When orthorhombic ordered Ga0.5Al0.5N in Pmmn, no. 59 is calculated with HSE06, the computed smallest direct gap is 3.828 eV. When trigonal BeZn2Se2Te in P3m1, no. 156 is calculated with PBEsol, the computed smallest direct gap is 1.326 eV. When orthorhombic PbO2 (plumbic oxide) in Pnnm, no. 58 (at p = 4.5 GPa) is calculated with HISS, the computed smallest direct gap is 1.800 eV. We ran PBEsol on GaAlB2Sb4 in Amm2 (remark: doubtful: the gap is so narrow that the bands may be crossed or inverted) and found that its computed smallest direct gap is 0.077 eV. When tetragonal ZnAl2Se4 (zinc aluminum selenide) in P-42m, no. 111 is calculated with HSE06 (remark: doubtful: the differences between the cells may be largely numerical noise or rounding), the computed smallest direct gap is 3.072 eV. Experiment gives ZnAl2Se4 (I-4) a band gap of 3.52 eV (at 13 K, by optical spectroscopy, on a single crystal). We ran WC on open-framework elemental silicon (Si24) in Cmcm, no. 63 and found that its computed smallest direct gap is 0.509 eV. In experiments on Si (Cmcm), the smallest direct gap is 1.39 eV (powder, optical absorption edge). When wurtzite gallium monophosphide in P63mc, no. 186 (under biaxial strain of -1.5% in the (11-20) plane) is calculated with GW (G0W0 from HSE06), the computed smallest direct gap is 2.399 eV. When GaP (P63mc) is measured, the band gap is 2.19 eV (nanostructure, film, 10 K, photoluminescence excitation). When In2AlGaP3As in Cm (-0.5% biaxial strain in the (010) plane) is calculated with HSE06, the computed smallest direct gap is 1.832 eV.